Benchmark for Al(OH)2I·2H2O (C2/c)

### Volume
| source | value | notes |
|---|---|---|
| experiment | 12.00 Å³/atom | 296 K, diffraction |
| r2SCAN+rVV10 | 11.76 Å³/atom | calculated |